[hybrid DFT (HSE06)] Pt2NiAgCo8 (P2/m) (remark: doubtful: it includes the strain energy of another functional's geometry): ΔH_f = -0.1 eV per atom
[DFT (r2SCAN)] thortveitite-type Mn2As2O7, ISPIN = 1: theoretical band gap = 0.0 eV
[DFT-PBEsol] ordered Mg0.2Zn0.8Se0.8Te0.2 (Imm2), (001) in-plane biaxial strain of -1.2%: strain energy per atom = 1.673 meV/atom, average in-plane stress (tensile positive) = -0.848 GPa
[DFT-PBEsol] NbSn2PtTe7Se (Pm), uniaxial [001] strain of -0.75%: theoretical band gap = 0.0 eV
[PET-OMat-S (machine-learned potential)] Mn2Co3Ga (Cmmm): B_0 = 199 GPa
[DFT-PBEsol] LiAg2TaSe4 (P222): ΔE relative to the P-42m configuration = 62.57 meV/atom
[DFT (LDA)] BaPtSn (P213) (remark: doubtful: it includes the strain energy of another functional's geometry): ΔH_f = -0.8 eV per atom
[DFT-PBEsol] B33 CuZr: theoretical band gap = 0.0 eV
[DFT (r2SCAN)] Ni5Ag4 (I4/mmm): density of states within about 0.2 eV of the Fermi energy = 0.946 states/eV per atom, spin polarization P close to the Fermi level = -66.70 %, largest atomic spin magnetic moment = 0.618 μ_B
[PET-OMat-S (machine-learned potential)] IrNi3Ge2Si2 (Pm): volume = 14 Å^3/atom
[DFT-PBEsol] CaGa2Se2Te2 (Cccm): electron effective mass m* = 0.31 m_e
[DFT-PBEsol] KYNb2O6 (I-42m): ΔH_f = -2.8 eV per atom
[DD-r2SCANH] CdF2 (Pnma), +3% biaxial strain in the (010) plane: theoretical smallest valence-to-conduction band gap at the same k-point = 6.915 eV [experiment: unstrained CdF2 (Fm-3m): smallest direct gap 8.4 eV]
[hybrid DFT (HSE06)] Mg2PbHg4Te7 (R3m): volume = 36 Å^3/atom
[DFT (r2SCAN)] Al4SiO8 (C2/m): electron effective mass m* = 0.41 m_e
[DFT (r2SCAN)] Ti2Mo2CN (Imm2): density of states within about 0.2 eV of the Fermi energy = 0.746 states/eV per atom
[DFT (r2SCAN)] MgCrSi4O10 (P4/ncc): largest atomic spin magnetic moment = 3.250 μ_B
[hybrid DFT (HSE06)] NaHgSe (C2/m), -1% uniaxial strain along [001]: theoretical smallest valence-to-conduction band gap at the same k-point = 1.933 eV, directionally averaged hole effective mass (harmonic mean) = 0.453 m_e
[PBEsol+SOC] CuCoP2O7 (C2): largest atomic spin magnetic moment = 2.776 μ_B, maximum on-site orbital magnetic moment (absolute value) = 0.229 μ_B
[SevenNet-0 (machine-learned potential)] CoNi7B4 (Amm2), uniaxial [001] strain of -1%: strain energy per atom = 0.721 meV/atom, uniaxial stress σ (positive in tension) = -2.624 GPa
[DFT-PBEsol] Ba2WInO6 (Fm-3m): density of states within about 0.2 eV of the Fermi energy = 0.760 states/eV per atom, Voigt–Reuss–Hill shear modulus = 75.42 GPa, VRH Young's modulus = 195.5 GPa, elastic stiffness constant C11 = 275.2 GPa, elastic stiffness constant C12 = 102.4 GPa, elastic stiffness constant C44 = 68.86 GPa
[hybrid DFT (HSE06)] Pd2Pt6Ga (Imm2): ΔH_f = -0.3 eV per atom
[DFT-PBEsol] Ag2Cr2O7 (C2/m) (remark: doubtful): electron effective mass m* = 1.16 m_e
[vdW-DF2] Mg2GaSbN4 (Pmn21): theoretical band gap = 1.6 eV
[MACE-MPA-0 (machine-learned potential)] CoAu5Ga2Bi2 (P3m1) (remark: without LO-TO splitting): highest optical phonon frequency at Γ = 163 cm^-1
[DFT-PBEsol] W4IrRhAl6 (P-3m1), at the lattice parameters of Nb4IrRhAl6: density of states within about 0.4 eV of the Fermi energy = 0.435 states/eV per atom
[DFT (r2SCAN)] WRh2Al (P4/mmm), (100) in-plane biaxial strain of -2%: c-axis length = 6.836 Å, D_calc = 12.80 g/cm^3, nearest-neighbor distance averaged over all atoms = 2.577 Å, shortest W–X distance (X in the first shell) = 2.720 Å, d_max from W to its first coordination shell = 2.860 Å, out-of-plane strain normal to (100) = 1.333 %
[MACE-MPA-0 (machine-learned potential)] GdSb2O4Cl (P4/mmm): Voigt–Reuss–Hill shear modulus = 35.01 GPa, VRH Young's modulus = 91.68 GPa, elastic stiffness constant C11 = 180.2 GPa, elastic stiffness constant C12 = 93.00 GPa, elastic stiffness constant C13 = 35.03 GPa, elastic stiffness constant C33 = 96.22 GPa
[DFT (r2SCAN)] ordered Hf0.5Zr0.5As0.5P0.5 (P-6m2): density of states within about 0.2 eV of the Fermi energy = 0.256 states/eV per atom, Voigt–Reuss–Hill shear modulus = 84.59 GPa, VRH Young's modulus = 211.0 GPa, elastic stiffness constant C11 = 214.9 GPa, elastic stiffness constant C12 = 90.88 GPa, elastic stiffness constant C13 = 99.05 GPa
[hybrid DFT (HSE06)] Zr6RuC (P-1): theoretical band gap = 0.0 eV
[rVV10] C23H11F5O2S2 (P-1), at 1 GPa: lattice parameter a = 7.956 Å, cell length b = 9.682 Å, c-axis length = 12.11 Å, D_calc = 1.860 g/cm^3, nearest-neighbor distance averaged over all atoms = 1.262 Å, shortest C–X distance (X in the first shell) = 1.082 Å [experiment: C23H11F5O2S2 (P-1): a = 8.326, b = 9.951, c = 12.787 Å (293 K, X-ray diffraction, on the paper's own axes)]
[DFT (LDA)] Nb6AgAu3 (Amm2) (remark: doubtful: it includes the strain energy of another functional's geometry): ΔH_f = -0.1 eV per atom